## ordered SrSi0.25Ge0.75 (space group Cm)
PBEsol results
density of states within about 0.2 eV of the Fermi level: 0.396 states/eV per atom
shear modulus (Hill average): 30.19 GPa
Young's modulus (Hill average): 73.57 GPa
Poisson's ratio (Hill average): 0.218
longitudinal speed of sound in a polycrystal: 4.322 km/s
transverse speed of sound in a polycrystal: 2.594 km/s

## AuGdGe (space group P63/mmc)
PET-OMat-S (machine-learned potential) results
bulk modulus: 79 GPa

## ordered Mg0.75Hg0.25Se (space group Pmm2), on the lattice of Cd3HgSe4
r2SCAN results
bulk modulus: 36 GPa

## AgGe2Zr (space group P4/nmm)
PET-OMat-S (machine-learned potential) results
elastic constant C44: 57.30 GPa
Poisson's ratio (Hill average): 0.285
longitudinal speed of sound in a polycrystal: 4.556 km/s
transverse speed of sound in a polycrystal: 2.499 km/s
elastic Debye temperature: 314.3 K

## Cu3Ga (space group Fm-3m)
RPA@PBEsol results
remark: doubtful: it includes the strain energy of another functional's geometry
energy of formation: -0.1 eV/atom

## Zr3PdNiCuAl3 (space group P-6), -0.75% biaxial strain in the (11-20) plane
WC results
calculated band gap: 0.0 eV

## CuMg2 (space group Fm-3m)
EAM (force field) results
volume: 23 Å³/atom
observed: CuMg2 (Fddd): volume = 18.22 Å³/atom (diffraction)

## MgO6Sb2 (space group P-421m)
r2SCAN results
elastic constant C44: 85.13 GPa
Poisson's ratio (Hill average): 0.278
longitudinal speed of sound in a polycrystal: 7.087 km/s
transverse speed of sound in a polycrystal: 3.927 km/s
elastic Debye temperature: 576.8 K

## Mo5Ti3 (space group P4/mmm)
r2SCAN results
lattice constant a: 3.143 Å
lattice constant c: 12.70 Å
density: 8.252 g/cm³
mean distance to the nearest neighbour: 2.694 Å
shortest distance from Ti to its first shell of neighbours: 2.716 Å
longest distance from Ti to its first shell of neighbours: 3.143 Å

## C8H6I2N2 (space group Pca21)
r²SCAN+D3(BJ) results
calculated band gap: 2.7 eV

## CLa2Pb2Ru2 (space group C2/m)
HSE06 results
density of states within about 0.2 eV of the Fermi level: 0.392 states/eV per atom

## FeMg2O6Pt (space group R-3)
r2SCAN results
volume: 10 Å³/atom

## GaPt2 (space group P63/mmc)
HSE06 results
volume: 15 Å³/atom
observed: GaPt2 (Pmma): volume = 14.74 Å³/atom (diffraction)

## BaPtTeSe6 (space group P312)
HSE06 results
calculated band gap: 0.5 eV

## Ge3Nb2SiTa4Zr2 (space group I4mm), +0.8% uniaxial strain along [001]
r2SCAN results
volume: 18 Å³/atom

## PdSiZr (space group Pnma), at 6 GPa
r2SCAN results
volume: 16 Å³/atom